Crystal & Space group & Case & experimental value & Functional & Remark & Result \\
\hline
Cs2MnNiI6 & P-3m1 & neutral Cs vacancy, 30-atom cell & - & B3LYP & doubtful & calculated maximum bandgap in the neighbourhood of the Fermi energy 1.727 eV \\
AlBP2 & P-4m2 & neutral B vacancy, 32-atom cell & - & PBE+D3(BJ) & doubtful: the moment doesn't fit the electron count, so bands are partly filled on this k-mesh & calculated maximum bandgap in the neighbourhood of the Fermi energy 0.654 eV; calculated highest occupied to lowest unoccupied eigenvalue gap 0.000 eV \\
Ba2ZrSnO6 & P4/mmm & indium on the zirconium site (In_Zr), 1 out of 4 & undoped BaZr0.5Sn0.5O3 (alloy, Pm-3m): band gap 4.2 eV (UV-vis diffuse reflectance at room temperature) & r2SCAN meta-GGA & doubtful: the moment doesn't fit the electron count, so bands are partly filled on this k-mesh & calculated maximum bandgap in the neighbourhood of the Fermi energy 3.837 eV; calculated highest occupied to lowest unoccupied eigenvalue gap 0.000 eV \\
WMoS4 & P-6m2 & - & WMoS4 (alloy, P63/mmc): band gap 1.4 eV (photoluminescence at ambient conditions) & DFT (PBEsol) & - & calculated maximum bandgap in the neighbourhood of the Fermi energy 0.778 eV; calculated highest occupied to lowest unoccupied eigenvalue gap 0.778 eV \\